Calculated properties

Task: estimate the HSE06 result for Ba2Cu2Cd2S5 (barium copper cadmium sulfide) (C2/m, monoclinic).
Answer: calculated bandgap 2.16 eV
Experiment gives it a band gap of 2.21 eV (UV-vis diffuse reflectance).

Q: What does r2SCAN give for the (100) surface of Ru2O5 (C2/m) (7.7 Å film)?
A: The calculated bandgap is 0.00 eV.

Task: estimate the HSE06 result for intermetallic Zr2Co2Al(100) (P4/mbm, tetragonal) (10.3 Å thick film).
Answer: calculated bandgap 0.00 eV

Q: What does HSEsol give for the (110) surface of HfS (I41md) (11.9 Å film)?
A: The calculated bandgap is 0.22 eV.

Task: estimate the HSE06+D3(BJ) result for a sheet of ZrSnSe4 (Pmn21) (3 layers) (remark: doubtful).
Answer: calculated bandgap 0.37 eV

Q: What does HSE06 give for intermetallic NiAg2Zn5(100) (I4/mmm, tetragonal) (8.0 Å thick film)?
A: The calculated bandgap is 0.00 eV.

Task: estimate the r2SCAN+SOC result for intermetallic Y2Pt2In3(001) (C2/m, monoclinic) (13.6 Å thick film).
Answer: calculated bandgap 0.00 eV

Task: estimate the LDA result for As1 Cd4 I1 Se2 (I-4, tetragonal).
Answer: calculated bandgap 0.26 eV

Q: What does HSE06 give for intermetallic Ta2Mo9(001) (P-1, triclinic) (13.6 Å thick film)?
A: The calculated bandgap is 0.00 eV.

Task: estimate the HSE06 result for intermetallic Ta3Mo(100) (I4/mmm, tetragonal) (6.9 Å thick film).
Answer: calculated bandgap 0.00 eV

Task: estimate the r2SCAN+SOC result for intermetallic PtPdIn (C2/m, monoclinic).
Answer: calculated bandgap 0.00 eV

Task: estimate the PBEsol result for the (100) surface of Y2Mo2Ge2C (C2/m) (4.6 Å film).
Answer: calculated bandgap 0.00 eV